## rock-salt NiO
DFT-HSE06 results
highest Γ-point phonon frequency without LO–TO splitting (HSE06): 382 cm-1
band strength A of the most intense infrared absorption with the HSE06 hybrid functional: 1120 km/mol per formula unit
volume-normalised total infrared band strength at the HSE06 level: 61.56 km/mol per Å³
strongest IR line intensity normalized to the sum of all IR intensities, calculated with HSE06: 100 %
frequency ω of the mode with the highest IR intensity at the HSE06 level: 382 cm-1
expt.: highest zone-centre phonon 399 cm⁻¹ (at room temperature, by infrared reflectivity, on a single crystal)

## Ag2CuTaS4 (Pmn21)
DFT-HSE06 results
highest Γ-point phonon frequency without LO–TO splitting (HSE06): 433 cm-1
band strength A of the most intense infrared absorption with the HSE06 hybrid functional: 687 km/mol per formula unit
volume-normalised total infrared band strength at the HSE06 level: 11.64 km/mol per Å³
strongest IR line intensity normalized to the sum of all IR intensities, calculated with HSE06: 33 %

## rhombohedral Ge1 Li1 N1 (R3m)
HSE06+D3 results
highest Γ-point phonon frequency without LO–TO splitting (HSE06): 622 cm-1
strongest IR line intensity normalized to the sum of all IR intensities, calculated with HSE06: 67 %
band strength A of the most intense infrared absorption with the HSE06 hybrid functional: 1865 km/mol per formula unit
volume-normalised total infrared band strength at the HSE06 level: 80.15 km/mol per Å³
frequency ω of the mode with the highest IR intensity at the HSE06 level: 492 cm-1

## trigonal Ba3 Na2 O16 P4 Zr1 (P-3)
DFT-HSE06 results
highest Γ-point phonon frequency without LO–TO splitting (HSE06): 1204 cm-1
band strength A of the most intense infrared absorption with the HSE06 hybrid functional: 7146 km/mol per formula unit
volume-normalised total infrared band strength at the HSE06 level: 52.19 km/mol per Å³
strongest IR line intensity normalized to the sum of all IR intensities, calculated with HSE06: 34 %
frequency ω of the mode with the highest IR intensity at the HSE06 level: 963 cm-1

## trigonal Bi2 K3 S6 Sc1 (P-3m1)
DFT-HSE06 results
highest Γ-point phonon frequency without LO–TO splitting (HSE06): 333 cm-1
band strength A of the most intense infrared absorption with the HSE06 hybrid functional: 2575 km/mol per formula unit
volume-normalised total infrared band strength at the HSE06 level: 20.99 km/mol per Å³
strongest IR line intensity normalized to the sum of all IR intensities, calculated with HSE06: 40 %
frequency ω of the mode with the highest IR intensity at the HSE06 level: 132 cm-1

## NiGeO2 (P1)
DFT-HSE06 results
highest Γ-point phonon frequency without LO–TO splitting (HSE06): 786 cm-1
HSE06 differential Raman cross section per unit volume of the most intense peak above 50 cm⁻¹: 381.6 10⁻⁹ per cm and steradian
total Raman dS/dΩ (HSE06, non-LO modes with ω > 50 cm⁻¹): 1293.4 10⁻⁹ per cm and steradian
fraction of the total integrated Raman intensity in the strongest peak (HSE06): 30 %
wavenumber of the most intense Raman band calculated with HSE06: 103 cm-1

## orthorhombic At1 Br1 (Pnma)
HSE06+D3 results
highest Γ-point phonon frequency without LO–TO splitting (HSE06): 196 cm-1
strongest IR line intensity normalized to the sum of all IR intensities, calculated with HSE06: 40 %
band strength A of the most intense infrared absorption with the HSE06 hybrid functional: 81 km/mol per formula unit
volume-normalised total infrared band strength at the HSE06 level: 2.84 km/mol per Å³
frequency ω of the mode with the highest IR intensity at the HSE06 level: 188 cm-1

## Ba2LaAs2Br (P-3m1)
DFT-HSE06 results
highest Γ-point phonon frequency without LO–TO splitting (HSE06): 173 cm-1
band strength A of the most intense infrared absorption with the HSE06 hybrid functional: 1235 km/mol per formula unit
volume-normalised total infrared band strength at the HSE06 level: 8.03 km/mol per Å³
strongest IR line intensity normalized to the sum of all IR intensities, calculated with HSE06: 73 %
frequency ω of the mode with the highest IR intensity at the HSE06 level: 119 cm-1

## wurtzite AlN
DFT-HSE06 results
highest Γ-point phonon frequency without LO–TO splitting (HSE06): 745 cm-1
HSE06 differential Raman cross section per unit volume of the most intense peak above 50 cm⁻¹: 39.3 10⁻⁹ per cm and steradian
total Raman dS/dΩ (HSE06, non-LO modes with ω > 50 cm⁻¹): 84.2 10⁻⁹ per cm and steradian
fraction of the total integrated Raman intensity in the strongest peak (HSE06): 47 %
expt.: AlN (F-43m): highest zone-centre phonon 646 cm⁻¹ (film, infrared spectroscopic ellipsometry)

## 3R-MoS2 (R3m)
HSE06+D3 results
highest Γ-point phonon frequency without LO–TO splitting (HSE06): 500 cm-1
strongest IR line intensity normalized to the sum of all IR intensities, calculated with HSE06: 84 %
band strength A of the most intense infrared absorption with the HSE06 hybrid functional: 54 km/mol per formula unit
volume-normalised total infrared band strength at the HSE06 level: 1.30 km/mol per Å³
frequency ω of the mode with the highest IR intensity at the HSE06 level: 408 cm-1
expt.: MoS2 (P63/mmc): highest zone-centre phonon 470 cm⁻¹ (300 K, infrared reflectivity)